As measured, unstrained EuRh2 (Fd-3m) has a volume of 17.73 Å³/atom (diffraction).
Task: estimate the r2SCAN meta-GGA result for cubic Laves phase EuRh2 (-3.6% biaxial strain parallel to (001)).
Answer: atomic volume 18 Å³ per atom

Task: estimate the PET-OMAD-S (machine-learned potential) result for Ta3WCN2 (Imm2).
Answer: atomic volume 12 Å³ per atom

Task: estimate the DFT (PBEsol) result for full-Heusler TiFe2Si.
Answer: atomic volume 11 Å³ per atom

Q: What does PET-OMat-S+D3(BJ) (machine-learned potential) give for monoclinic Y2InAlN4 (C2/m, no. 12)?
A: The atomic volume is 12 Å³ per atom.